DFT results

formula & symmetry & experiment & functional & volume [Å³ per atom] \\
\hline
Ta2PtSe2 & I4/mmm & - & r2SCAN+rVV10 & 19 \\
CuFPSr & No. 129 & - & r2SCAN+rVV10 & 16 \\
Ag$_2$AsBrHg$_2$I$_2$ & No. 115 & - & DFT (r2SCAN) & 34 \\
Ge$_3$K$_4$Pb & No. 218 & - & DFT (r2SCAN) & 35 \\
monoclinic NbO$_4$Tb & - & volume 12.99 Å³/atom (296 K, diffraction) & DFT (r2SCAN) & 12 \\
O$_5$Ti$_3$ & No. 12 & volume 10.93 Å³/atom (diffraction) & r2SCAN+U & 11 \\
Bi$_2$Nd & No. 63 & - & r2SCAN+rVV10 & 31 \\
Ag$_3$Bi$_2$NaNi$_4$O$_{24}$V$_6$ & No. 2 & - & r2SCAN+U & 13 \\
CCa & No. 15 & - & DFT (r2SCAN) & 23 \\
Be$_2$Br$_3$CsI$_3$Li & No. 1 & - & r2SCAN+rVV10 & 32 \\
Ca$_4$O$_{20}$Si$_4$Ti$_3$Zr & No. 2 & - & PBE0 & 12 \\
Os$_3$RuSi$_4$ & No. 229 & - & DFT (r2SCAN) & 13 \\
Li$_2$S$_9$Zr$_7$ & No. 162 & - & DFT (r2SCAN) & 18 \\
Cl$_3$Hf$_2$K$_6$Te$_6$Zr & No. 162 & - & r2SCAN+rVV10 & 30 \\
Ni$_3$S$_8$Zr$_4$ & No. 156 & - & DFT (r2SCAN) & 18 \\
BiGdO$_7$Ti$_2$ & No. 4 & - & r2SCAN+U & 12 \\
CdP$_4$Zn & No. 33 & - & HSEsol & 21 \\
Cu2ZnBSe3Cl & Pmn21 & - & hybrid DFT (HSE06) & 20 \\
MgO$_3$Zn$_2$ & No. 71 & - & DFT (r2SCAN) & 10 \\
At$_6$Li$_3$Lu & No. 5 & - & r2SCAN+rVV10 & 37 \\
AlMgNi$_2$ & No. 225 & - & DFT (r2SCAN) & 13 \\
Pb$_4$Se$_5$Sr & No. 123 & - & r2SCAN+rVV10 & 29 \\
pyrochlore Lu$_2$O$_7$Pt$_2$ & - & - & hybrid DFT (HSE06) & 12 \\
B2 CoZr & No. 221 & volume 16.09 Å³/atom (diffraction) & DFT (r2SCAN) & 17 \\